DFT results

rhombohedral cesium metaniobate (space group R3m) by PBEsol => volume 15 Å³ per atom [experimental value: CsNbO3 (P21/c): volume = 18.67 Å³/atom (diffraction)]
FeAsTe (space group P21/c), -2% uniaxial strain along [010] by HSE06 => calculated smallest direct gap 1.666 eV, energy relative to the unstrained cell 6.139 meV/atom, uniaxial stress, positive in tension -5.706 GPa